r²SCAN with spin–orbit coupling run on monoclinic C10H8Cl4O6Pb in C2/c finished: r2SCAN Eg w/ SOC = 3.71 eV
r²SCAN with spin–orbit coupling run on tetragonal LiNaO in P4/nmm finished: r2SCAN Eg w/ SOC = 4.21 eV
r²SCAN with spin–orbit coupling run on monoclinic C8H13N3O5 in P21 finished: r2SCAN Eg w/ SOC = 5.09 eV
r²SCAN with spin–orbit coupling run on monoclinic CsSnTe3Y in P21/m finished: r2SCAN Eg w/ SOC = 1.03 eV
r²SCAN with spin–orbit coupling run on monoclinic Rb2SSeSiTe in C2/m finished: r2SCAN Eg w/ SOC = 2.38 eV
r²SCAN with spin–orbit coupling run on orthorhombic Li3NaSi6 in Pnma finished: r2SCAN Eg w/ SOC = 0.27 eV
r²SCAN with spin–orbit coupling run on monoclinic C7H7CuINO2 in P21/c finished: r2SCAN Eg w/ SOC = 1.00 eV
r²SCAN with spin–orbit coupling run on trigonal H6Na2RbRh in P-3m1 finished: r2SCAN Eg w/ SOC = 2.63 eV
r²SCAN with spin–orbit coupling run on monoclinic C6H14Cl2N8Sn in P21/c finished: r2SCAN Eg w/ SOC = 4.87 eV
r²SCAN with spin–orbit coupling run on monoclinic BiBrCaO2 in P21/m finished: r2SCAN Eg w/ SOC = 3.58 eV
r²SCAN with spin–orbit coupling run on RbVO2(SO4)·3H2O in P21 finished: r2SCAN Eg w/ SOC = 3.30 eV
r²SCAN with spin–orbit coupling run on tetragonal BaNa2O7Ta2 in I4/mmm finished: r2SCAN Eg w/ SOC = 2.54 eV
r²SCAN with spin–orbit coupling run on monoclinic BiGaIn2Se6 in C2/c finished: r2SCAN Eg w/ SOC = 1.23 eV
r²SCAN with spin–orbit coupling run on orthorhombic calcium titanium oxide in Cmcm finished: r2SCAN Eg w/ SOC = 2.56 eV; vs measured: CaTiO3 (orthorhombic perovskite, Pnma): band gap = 3.46 eV
r²SCAN with spin–orbit coupling run on tetragonal N2RbTa in I-42d finished: r2SCAN Eg w/ SOC = 2.77 eV; vs measured: N2RbTa (Pbca): band gap = 2.5 eV (powder, diffuse reflectance)
r²SCAN with spin–orbit coupling run on trigonal CaCl9Cs3Pb2 in P-3m1 finished: r2SCAN Eg w/ SOC = 2.81 eV